cinnabar (HgS): theory against experiment

Bulk modulus. Calculations give 25 GPa with r2SCAN+rVV10. Measurements give 19.4 GPa (cinnabar, diamond-anvil powder XRD).

Density. Calculations give 8.38 g/cm³ with HSE06+D3, 8.11 g/cm³ with r2SCAN+rVV10, 8.42 g/cm³ with DFT (PBEsol), 7.92 g/cm³ with r2SCAN+D4 and 8.09 g/cm³ with HSEsol. In the lab it is 8 g/cm³ (cinnabar) and 8.1 g/cm³ (cinnabar).

Formation energy. Calculations give -0.242 eV/atom with r2SCAN+rVV10, -0.247 eV/atom with HSEsol, -0.251 eV/atom with HSE06+D3 and -0.247 eV/atom with r2SCAN+D4. In the lab it is -13.9 kcal/mol, or -0.301 eV/atom (formation enthalpy, cinnabar, 298 K).

Lattice constant c. Calculations give 9.417 Å with DFT (PBEsol). Experiment gives 9.51 Å (cinnabar) and 9.54 Å (cinnabar).

Volume. Calculations give 25 Å³/atom with PET-MAD-S 1.6 (machine-learned potential), 23.04 Å³/atom with HSE06+D3, 26.7 Å³/atom with BLYP, 23.88 Å³/atom with HSEsol, 24.38 Å³/atom with r2SCAN+D4, 22.94 Å³/atom with DFT (PBEsol) and 23.82 Å³/atom with r2SCAN+rVV10. Measurements give 23.55 Å³/atom (diffraction).

Band gap. Calculations give 2.34 eV with G0W0 with spin-orbit coupling, 0.89 eV with BLYP, 2.21 eV with hybrid DFT (HSE06), 1.04 eV with PBE+SOC, 2.33 eV with HSEsol, 1.78 eV with r2SCAN+D4, 2.37 eV with DD-RSH-CAM with spin-orbit coupling, 2.15 eV with HSE06+D3, 1.64 eV with r2SCAN+rVV10, 2.37 eV with G₀W₀@r2SCAN, by G0W0, as the ionisation rates use it and 1.67 eV with GW (G₀W₀@PBEsol). Experiment gives 2.0 eV (hexagonal, 300 K).